DFT results

With r2SCAN+U, we obtain for MnFeTi2O6 (space group P1, triclinic) a magnetic moment per atom of 0.00 μB per atom.
With r2SCAN+U, we obtain for MnGeF8 (space group Imm2, orthorhombic) a maximum local magnetic moment of 2.37 μB, a saturation magnetisation μ_0M_s of 0.00 T and a min(E_non-FM) − E_FM of -1 meV per magnetic atom.
Calculations on Cs3Au4Tl (space group Pmmn, orthorhombic) with DFT-r2SCAN yield a mass density of 7.68 g cm⁻³, an energy of cohesion of 2.40 eV atom⁻¹ and a DOS at the Fermi level of 0.174 per eV per atom.
With r2SCAN+rVV10, we obtain for AgBiTeBr2 (space group Cmcm, orthorhombic) a volume of 29.2 Å³/atom.
With DFT-r2SCAN, we obtain for L21 ScNi2Sn a mass density of 7.80 g cm⁻³, a ΔE vs. competing phases of 4 meV per atom, an energy of cohesion of 4.68 eV atom⁻¹ and a DOS at the Fermi level of 0.57 per eV per atom.
With r2SCAN+U, we obtain for Na2VIO7 (space group P-1, triclinic) a mass density of 4.09 g cm⁻³.
Calculations on K2CrReO6 (space group Fm-3m, cubic) with DFT-r2SCAN yield a saturation magnetisation μ_0M_s of 0.00 T.
Calculations on Ti3O (space group P6_3/mcm, hexagonal) with DFT-PBEsol yield a mass density of 4.92 g cm⁻³ and a DOS at the Fermi level of 0.60 per eV per atom.
With r2SCAN+rVV10, we obtain for BeHF (space group Aem2, orthorhombic) a formation energy of -1.76 eV atom⁻¹.
With DFT-r2SCAN, we obtain for Co2Al3 (space group P-3m1, trigonal) a volume of 13.4 Å³/atom.
With r2SCAN+rVV10, we obtain for FeBrF (space group C2/m) a magnetic moment per atom of 0.00 μB per atom.
Calculations on Ca(OH)Cl·H2O (space group Cm, monoclinic) with r2SCAN+D3 yield a magnetic moment per atom of 0.00 μB per atom.
Calculations on NaNiInF6 (space group P312) with r2SCAN+U, at 300 K with vibrations yield a finite-temperature volume V at 300 K (r²SCAN+U, vibrations included) of 13.75 Å³/atom.
Calculations on CsBa2LaS4 (space group Cmmm, orthorhombic) with DFT-HSE06 yield a computed E_g of 3.02 eV.
With DFT-r2SCAN, we obtain for Y5NiPb3 (space group P63/mcm) a volume of 27.0 Å³/atom.
With DFT-r2SCAN, we obtain for LiNiFeO4 (space group C2/m, monoclinic) a volume of 9.7 Å³/atom.
With r2SCAN+rVV10, we obtain for demicheleite-(Cl) (BiSCl) (space group Pnma) a formation energy of -0.83 eV atom⁻¹. When it is measured, the formation enthalpy is -207.5 kJ/mol (powder, 298 K, decomposition pressure measurements).
With r2SCAN+rVV10, we obtain for RbSmTe2 (space group R-3m, rhombohedral) a mass density of 5.34 g cm⁻³ and a ΔE vs. competing phases of -149 meV per atom.
Calculations on NiMn(TeO3)2 (space group P2_1/c, monoclinic) with r2SCAN+U yield a maximum altermagnetic spin splitting of 0.18 eV, an average altermagnetic spin splitting of 0.045 eV and an energy of the lowest non-altermagnetic order relative to the lowest altermagnetic order of 3.7 meV per magnetic atom.
Calculations on YFeCo3B (space group P6/mmm, hexagonal) with DFT-r2SCAN yield a formation energy of -0.25 eV atom⁻¹.
With DFT-PBE, we obtain for CuS6 (space group C2, monoclinic) a volume of 37.4 Å³/atom.
With DFT-r2SCAN, we obtain for KFe2S2 (space group I4/mmm, tetragonal) a maximum local magnetic moment of 2.97 μB, a saturation magnetisation μ_0M_s of 0.00 T and a min(E_non-FM) − E_FM of -79 meV per magnetic atom.
Calculations on Zn2FeO3 (space group Cmc21) (start: HSE06) with spin-polarised G₀W₀@HSE06 (with PBE+U's spin-orbit coupling added) yield a fundamental gap from one-shot GW on top of HSE06 including spin–orbit effects of 1.31 eV, a conduction band edge spin splitting (HSE06+G0W0 with SOC) of 0.00 eV and an energy of the lowest unoccupied d state above the CBM (G0W0 on HSE06, with SOC) of 3.25 eV.
Calculations on K3AuO2 (space group Ibam, orthorhombic) with DFT-r2SCAN yield a magnetic moment per atom of 0.00 μB per atom.